Computed values

With OFR2, we obtain for ZnCd₃Se₄ (space group No. 160) an average volume per atom of 27 Å^3/atom.
Calculations on In₂La₃ (space group No. 71) with HSE06 yield an average volume per atom of 32 Å^3/atom.
With PBEsol, we obtain for cadmoselite (cadmium(II) selenide) ((0001) in-plane biaxial strain of -1%) an average volume per atom of 28 Å^3/atom. When unstrained CdSe (P63mc) is measured, the volume is 28.05 Å³/atom (diffraction).
With PBEsol, we obtain for Rb2Sb2SSe3 (space group P1) an average volume per atom of 35 Å^3/atom.
Calculations on lithium zinc nitride (space group No. 160) with PBEsol yield an average volume per atom of 12 Å^3/atom. When LiZnN (F-43m) is measured, the volume is 9.67 Å³/atom (diffraction).
Calculations on Al₂CuLiSeTe₃ (space group No. 1) with HSE06 yield an average volume per atom of 27 Å^3/atom.
With r²SCAN, we obtain for BaCs₂H₄ (space group No. 139) an average volume per atom of 30 Å^3/atom.
With r²SCAN, we obtain for TaVMn2 (space group Cmmm) an average volume per atom of 13 Å^3/atom.
With HSE12, we obtain for BaSrAl4S4Se4 (space group C222) (at 4 GPa) an average volume per atom of 24 Å^3/atom.
With r²SCAN, we obtain for Sr2ZnBi2 (space group Cmc21) an average volume per atom of 34 Å^3/atom.
With r²SCAN, we obtain for YSr₂S₃ (space group No. 164) an average volume per atom of 25 Å^3/atom.
With r²SCAN, we obtain for SnHgK₂Se₄ (space group No. 121) (external pressure of 4 GPa) an average volume per atom of 26 Å^3/atom. As measured, SnHgK2Se4 (I-42m) at ambient pressure has a volume of 28.27 Å³/atom (diffraction).
With LDA, we obtain for RuCu2Ti (space group F-43m) an average volume per atom of 13 Å^3/atom.
With BEEF-vdW, we obtain for HfAlYN₂ (space group No. 12) an average volume per atom of 14 Å^3/atom.
Calculations on Sn₂Cu (space group No. 58) with PBEsol yield an average volume per atom of 22 Å^3/atom.
With PBEsol, we obtain for BiMgK (space group No. 129) an average volume per atom of 33 Å^3/atom.
With r²SCAN, we obtain for InP (space group P42/mnm) an average volume per atom of 27 Å^3/atom. As measured, InP (F-43m) has a volume of 25.27 Å³/atom (diffraction).
Calculations on Sr₂AgLi₂NaS₄ (space group No. 8) with r²SCAN yield an average volume per atom of 22 Å^3/atom.
Calculations on MgBaO₂ (space group No. 129) with rigid-ion Morse (force field) yield an average volume per atom of 15 Å^3/atom.
Calculations on TaNb₅ (space group No. 12) with PBEsol yield an average volume per atom of 18 Å^3/atom.
Calculations on AlLuBr₄Cl₂ (space group No. 5) with HSE06+D3 yield an average volume per atom of 30 Å^3/atom.
With r2SCAN+SOC, we obtain for ZnAg₂Cl₄ (space group No. 82) an average volume per atom of 26 Å^3/atom.
Calculations on cubic antiperovskite Mg₃NAs (external pressure of 2.5 GPa) with PBEsol yield an average volume per atom of 14 Å^3/atom.
With PBEsol, we obtain for Ag2Al2SSe3 (space group C2) (+1.2% uniaxial strain along [100]) an average volume per atom of 23 Å^3/atom.